DFT results

trigonal Ge3C(11-20) slab (P3m1), 5.4 Å film by GGA-PBE -> work function 4.57 eV
orthorhombic HfTiSi2(0 1 0) slab (Pmc21), 5.1 Å film by GGA-PBEsol -> work function 4.18 eV
AuPdZn2 (Fm-3m), (110) surface, 6.6 Å film by LDA -> work function 4.73 eV
Cu3Au-type TiZn3(1 1 1) slab, 11.1 Å film by MS2 -> work function 3.91 eV
HfP (Fm-3m), (001) surface, 15.7 Å film by LDA -> work function 3.98 eV
rock-salt NbC(0 0 1) slab (Fm-3m), 13.4 Å film by GGA-PBE -> work function 3.65 eV; vs measured: NbC (Fm-3m): work function = 3.8 eV
Sc3CoC4 (Immm), (100) surface, 6.8 Å film by LDA -> work function 3.67 eV
orthorhombic TaNb2C3(0 1 0) slab (Immm), 6.7 Å film by GGA-PBEsol -> work function 3.62 eV
Pt2GeSi (P21/m), (010) surface, 7.4 Å film by GGA-PBE -> work function 4.69 eV
rhombohedral CuZn(11-20) slab (R-3m), 5.3 Å film by GGA-PBEsol -> work function 4.35 eV
Ru2Ir, (0001)-oriented film, about 13 Å thick ({111} on the underlying cubic axes), with Fe for the outermost Ru by RPBE -> work function 4.28 eV
HfTi2C3 (P-3m1), (10-10) surface, 8.2 Å film by r²SCAN -> work function 4.10 eV
monoclinic Nb2W3Mo2(1 0 0) slab (C2/m), 9.9 Å film by GGA-PBE -> work function 3.84 eV
NbMoSe4, Ga_Nb center in a sheet, 25% Ga by GGA-PBE -> work function 5.37 eV
2H-LaBr2, two-dimensional structure, 2 layers by LDA -> work function 4.31 eV
fcc Rh(1 1 1) slab, 8.8 Å film by rev-vdW-DF2 -> work function 5.47 eV; vs measured: work function = 5.4 eV (fcc, (111) face)